NbP in I41md, +1% uniaxial strain along [001] by DFT (LDA) => cell volume per atom 15.6 Å³ per atom
wurtzite BeS by SCAN (remark: doubtful: it includes the strain energy of another functional's geometry) => formation energy from the elements -1.27 eV/atom; vs observed: BeS (F-43m): formation enthalpy -55.8 kcal/mol (298 K)
gamma-GaSe by RPBE+D3 => energy difference ΔE with respect to the P63mc phase -0.07 meV/atom
Cr<sub>4</sub>PbO<sub>8</sub> in No. 166 by PBE+U => highest spin magnetic moment among all atomic sites 2.920 Bohr magnetons
In<sub>5</sub>PSb<sub>4</sub> in No. 160 by PET-OMat-S (machine-learned potential) (remark: without LO-TO splitting) => top zone-centre optical mode 281 cm-1
PbZnI<sub>4</sub> in No. 166 by DFT (LDA) => lowest zone-center optical phonon frequency (negative if imaginary) 15.57 cm-1
Hf<sub>4</sub>ZrSe<sub>10</sub> in No. 164, +2.4% biaxial strain parallel to (0001) by HSE06@PBE => computed lowest direct bandgap 1.867 eV
CuScSi<sub>2</sub>O<sub>6</sub> in No. 15 by DFT (PBEsol) => m<sub>h</sub>* (harmonic average over directions) 2.829 m_e
zincblende InSb by DFT (PBEsol) => energy relative to wurtzite -11.71 meV/atom
PdPtSbSn in No. 156 by DFT (LDA) (remark: doubtful: it includes the strain energy of another functional's geometry) => formation energy from the elements -0.52 eV/atom
HfTa<sub>4</sub>N<sub>5</sub> in No. 139, at 3 GPa by PW91 => computed band gap E<sub>g</sub> 0.00 eV
L21 Ni<sub>2</sub>MnGa, -0.5% biaxial strain parallel to (001) by PET-OMat-S (machine-learned potential) => cell volume per atom 12.1 Å³ per atom
VHfS<sub>2</sub>Se<sub>2</sub>, two-dimensional structure by hybrid DFT (HSE06) => magnetization M 0.20 μ_B/atom
ScGe<sub>2</sub>SbSe<sub>5</sub> in No. 156, +3% strain applied along the [1-100] axis by DFT (LDA) => E(ε) − E(0) 5.081 meV/atom, uniaxial stress (tension positive) 2.205 GPa
Al2VO5 in I41/amd by PBE+U => cell volume per atom 11.5 Å³ per atom
HfNb<sub>5</sub>N<sub>6</sub> in No. 162 by DFT (LDA) => computed band gap E<sub>g</sub> 0.00 eV
Cd4Hg4Te7Se in P3m1 by Stillinger-Weber (force field) => cell volume per atom 33.0 Å³ per atom
tetragonal WO<sub>3</sub> in No. 129, -3% biaxial strain parallel to (110) by DFT (PBE) => cell volume per atom 13.6 Å³ per atom; vs observed: unstrained WO3 (P4/nmm): volume 13.83 Å³/atom (diffraction)
WC-type NbN in No. 187, -2.4% biaxial strain parallel to (10-10) by DFT (PBEsol) => cell volume per atom 10.3 Å³ per atom; vs observed: unstrained NbN (P-6m2): volume 10.44 Å³/atom (diffraction)
Hf<sub>3</sub>TiN<sub>4</sub> in No. 166, +3% biaxial strain in (0001), no Poisson relaxation by DFT (PBEsol) => density of states within about 0.2 eV of the Fermi energy 0.338 states/eV per atom, E(ε) − E(0) 36.85 meV/atom, avg. in-plane stress (+ = tension) 17.18 GPa
TiSn2Si3O12 in P2, +1% biaxial strain in the (100) plane by DFT (PBEsol) => cell volume per atom 15.4 Å³ per atom
Mg<sub>6</sub>CdZnS<sub>8</sub> in No. 65 by MACE-MPA-0 (machine-learned potential) (remark: without LO-TO splitting) => top zone-centre optical mode 333 cm-1
CuAlW<sub>2</sub>O<sub>8</sub> in No. 3 by DFT (PBE) => electron effective mass m* 2.06 m_e
AgAlO<sub>2</sub> in No. 123 by MACE-MPA-0 (machine-learned potential) (remark: doubtful: it includes the strain energy of another functional's geometry) => formation energy from the elements -1.48 eV/atom
MnFeCo3Ni3 in P-4m2, -1% biaxial strain in the (001) plane by SevenNet-l3i5 (machine-learned potential) => E(ε) − E(0) 1.498 meV/atom, avg. in-plane stress (+ = tension) -2.203 GPa
MgHgZn<sub>2</sub>Te<sub>4</sub> in No. 8 by DFT (PBE) => electron effective mass m* 0.06 m_e
BaLu<sub>2</sub>Zr in No. 187 by PET-OMat-S (machine-learned potential) => isotropic shear modulus μ (Hill approximation) 8.42 GPa, Young's modulus E in the Hill approximation 23.32 GPa, stiffness matrix element C11 60.75 GPa, stiffness matrix element C12 32.69 GPa, stiffness matrix element C13 16.29 GPa, stiffness matrix element C33 55.64 GPa
Cr<sub>3</sub>B<sub>4</sub> in No. 71, -1% biaxial strain parallel to (001) by r²SCAN+rVV10 => density of states within about 0.2 eV of the Fermi energy 0.577 states/eV per atom
CdInTeSe in No. 123, +3% strain applied along the [110] axis by PBE+D4 => cell volume per atom 26.8 Å³ per atom
W4CoNi in R-3m by DFT (LDA) => density of states within about 0.2 eV of the Fermi energy 1.265 states/eV per atom, highest spin magnetic moment among all atomic sites 0.000 Bohr magnetons
BN, two-dimensional structure by Tersoff (force field) (remark: without LO-TO splitting) => top zone-centre optical mode 1665 cm-1
WSSe, sheet, +0.8% biaxial strain in its plane by LAK => computed band gap E<sub>g</sub> 1.56 eV